DFT results

When Tl2ZnBr4 (P21) is calculated with PET-OMat-S (machine-learned potential), the K_0 is 8 GPa. We ran PBE on a 2D form of SnZrSSe3 (+3.6% uniaxial strain along a shortest lattice vector) and found that its a is 3.893 Å, its b-axis length is 6.595 Å, its mean nearest-neighbour distance is 2.631 Å, its vertical height h between the lowest and highest atoms is 3.267 Å, its distance from zirconium to the closest atom in its first coordination shell is 2.481 Å and its longest Zr bond length in the first coordination shell is 2.808 Å. We ran PBEsol on AlMg10As (Amm2) (+1.2% uniaxial strain along [010]) and found that its D(E) averaged from about 0.4 eV below to about 0.4 eV above E_F is 0.391 states/eV per atom and its uniaxial stress (tension positive) is 0.696 GPa. When cubic BaF2 (Fm-3m) (-1% biaxial strain in the (110) plane) is calculated with MACE-MPA-0 (machine-learned potential), the volume per atom is 20.6 Å3/atom. In experiments on unstrained BaF2 (Fm-3m), the volume is 19.86 Å³/atom (diffraction).